DFT results

Compound  Symmetry  Case  Theory  Volume [Å³ per atom]  lab value
w-BN  P63mc  -0.8% biaxial strain in the (11-20) plane  PBEsol  5.8  unstrained BN (F-43m): volume 5.91 Å³/atom (diffraction)